We ran HSE06 hybrid DFT on TiVRh (space group P2/c) (+3% biaxial strain in the (001) plane) and found that its volume per atom is 14.7 A^3/atom.
When orthorhombic antiperovskite Ca3SiO (space group Pnma, #62) is calculated with DFT (PBEsol), the volume per atom is 20.3 A^3/atom. Experiment gives Ca3SiO (Pnma) a volume of 20.98 Å³/atom (diffraction).
When intermetallic Ti3Pd5 (space group P4/mmm, #123) (at a pressure of 5 GPa) is calculated with r2SCAN meta-GGA, the volume per atom is 14.9 A^3/atom.
We ran rev-vdW-DF2 on indium telluride (In2Te) (space group Cmcm, #63) (at a pressure of 1 GPa) and found that its volume per atom is 30.9 A^3/atom.
We ran PET-OMAD-S (machine-learned potential) on Cu3AgZn2Si2Se8 (space group C2, #5) and found that its volume per atom is 21.4 A^3/atom.
We ran PET-OMAD-S (machine-learned potential) on C4H12I4N2 (space group P-1, #2) (remark: doubtful: it relaxed to a cell whose proportions differ from the given one's by over 8%) and found that its volume per atom is 14.8 A^3/atom. In the lab, C4H12I4N2 (P-1) shows a volume of 14.31 Å³/atom (85 K, diffraction).
We ran DFT (PBEsol) on PbSnO3 (space group C2/m) (at 6 GPa) and found that its volume per atom is 14.1 A^3/atom. When PbSnO3 (Fd-3m) at ambient pressure is measured, the volume is 15.39 Å³/atom (diffraction).
When rubidium mercury thallium chloride (RbHgTlCl6) (space group P312, #149) is calculated with BLYP, the volume per atom is 36.7 A^3/atom.
When intermetallic NbWCoCu (space group Pmm2, #25) is calculated with r2SCAN meta-GGA, the volume per atom is 13.7 A^3/atom.
We ran MACE-MPA-0 (machine-learned potential) on cesium titanium vanadium fluoride (Cs4TiVF10) (space group C2/m, #12) and found that its volume per atom is 21.9 A^3/atom.
When intermetallic TaW6Cu (space group P4/mmm, #123) is calculated with r2SCAN meta-GGA, the volume per atom is 15.8 A^3/atom.
We ran r2SCAN meta-GGA on cadmium mercury sulfide (CdHg3S4) (space group Fmm2, #42) and found that its volume per atom is 26.0 A^3/atom.
We ran r2SCAN meta-GGA on Fe5GaSn2 (space group P4/mmm) (remark: doubtful) and found that its volume per atom is 14.4 A^3/atom.
We ran DFT (PBEsol) on zinc niobium fluoride (ZnNbF6) (space group Fm-3m, #225) ((001) in-plane biaxial strain of -0.5%) and found that its volume per atom is 15.7 A^3/atom.
We ran r²SCAN+D3(BJ) on C38H22 (space group P2_1/c, #14) (remark: doubtful: the cell isn't fully relaxed) and found that its volume per atom is 10.2 A^3/atom. Experimentally, C38H22 (P21/c) has a volume of 10.64 Å³/atom (173 K, diffraction).
When intermetallic Co6NiTa2Ti2 (space group P3m1, #156) is calculated with BEEF-vdW, the volume per atom is 13.1 A^3/atom.
When C22H14N2 (space group P21/c) (at 6 GPa) is calculated with r²SCAN+D3(BJ), the volume per atom is 7.5 A^3/atom. Experimentally, C22H14N2 (P21/c) at ambient pressure has a volume of 9.59 Å³/atom (293 K, diffraction).
We ran r²SCAN+D3(BJ) on W2VS5Te (space group P3m1, #156) and found that its volume per atom is 18.9 A^3/atom.
When intermetallic Zr4Au4AlGa3 (space group P-43m, #215) is calculated with DFT (PBEsol), the volume per atom is 20.2 A^3/atom.
We ran DFT (PBEsol) on PtSiGe (space group P4_2/mmc, #131) and found that its volume per atom is 17.0 A^3/atom.
When intermetallic InSc2Ni (space group P4/mmm, #123) is calculated with MACE-MPA-0 (machine-learned potential), the volume per atom is 19.2 A^3/atom.
When Cd2SeTe (space group R3m) is calculated with OFR2, the volume per atom is 31.1 A^3/atom.
We ran HSE06 hybrid DFT on B20 CrGe (remark: doubtful: the cell isn't fully relaxed) and found that its volume per atom is 13.9 A^3/atom.
We ran rVV10 on RhPdIn2 (space group P4/mmm) (P4/mmm order with 67% unlike pairs) and found that its volume per atom is 17.8 A^3/atom.
We ran r2SCAN meta-GGA on intermetallic ScIr2In (space group Fm-3m, #225) and found that its volume per atom is 16.6 A^3/atom.
We ran EAM (force field) on Ag2Cu3 (space group I4/mmm) and found that its volume per atom is 14.4 A^3/atom.
When V2MoTiN4 (space group P-6m2) is calculated with vdW-DF3-opt1, the volume per atom is 9.2 A^3/atom.
We ran SevenNet-l3i5 (machine-learned potential) on yttrium germanide (YGe3) (space group Cmcm, #63) (at a pressure of 2 GPa) and found that its volume per atom is 20.5 A^3/atom.
When cesium uranium copper selenide (CsUCuSe3) (space group Cmcm, #63) ((100) in-plane biaxial strain of +1.5%) is calculated with DFT (PBEsol), the volume per atom is 28.6 A^3/atom. When unstrained CsUCuSe3 (Cmcm) is measured, the volume is 29.22 Å³/atom (153 K, diffraction).
We ran PBEsol+U on CuVF6 (space group R-3) and found that its volume per atom is 12.2 A^3/atom.
When Zr4Te5S (space group C2/m, #12) is calculated with PET-OMAD-S (machine-learned potential), the volume per atom is 25.4 A^3/atom.
We ran r²SCAN+D3(BJ) on C6F4I2 (space group P21/c) and found that its volume per atom is 17.6 A^3/atom. Experiment gives C6F4I2 (P21/c) a volume of 17.39 Å³/atom (180 K, diffraction).